DFT results

Formula	Space group	Theory	Remark	Magnetization M [Bohr magnetons per atom]	measured
FeAu3	P4/mmm	r²SCAN	-	0.0	FeAu3 (alloy, Fm-3m): saturation moment per atom = 0.725 μB
Hf3FeCo8	R3m	r²SCAN	-	1.1	-
MgHgZn2S4	I-42m	r²SCAN	-	0.0	-
Os3Rh	P-6m2	r²SCAN	-	0.0	-
Ruddlesden-Popper Sr2TiO4	-	r2SCAN0	-	0.0	-
defect chalcopyrite CdIn2Te4	-	HSE06+D3	-	0.0	-
Sc3Co8Sn	P3m1	r²SCAN	-	0.9	-
CuCrTeO6	Pnn2	r²SCAN	-	0.1	-
Ti8Rh7Al15	Imm2	r²SCAN	-	0.0	-
Mn3As	Cmcm	r²SCAN	-	0.0	-
CaAcZn2	Fm-3m	r²SCAN	-	0.0	-
GdBi3Fe4O12	Pm	r2SCAN+U	the magnetic order is undecided	0.3	-
alpha-B	R-3m	r2SCAN+rVV10	-	0.0	-
Mn3Al5	I4/mmm	r²SCAN	-	0.3	-
Ba3InAs3	Pnma	r2SCAN+rVV10	-	0.0	-
BaNi4O8	R-3m	HSE	-	0.0	-
Ba2NH	R-3m	r²SCAN	-	0.0	-
PdAu3	I4/mmm	r²SCAN	-	0.0	-
NaIn8	I4/mmm	r²SCAN	-	0.0	-
YFe4Al8	I4/mmm	r²SCAN	-	0.5	-
Cu2MgSnTe4	I-42m	r2SCAN+rVV10	-	0.0	-
Fe4AlGe	C2/m	r²SCAN	-	1.7	-
K2RuO4	Pnma	r²SCAN	-	0.0	-
monoclinic NiCo2Se4	-	r²SCAN	-	0.0	-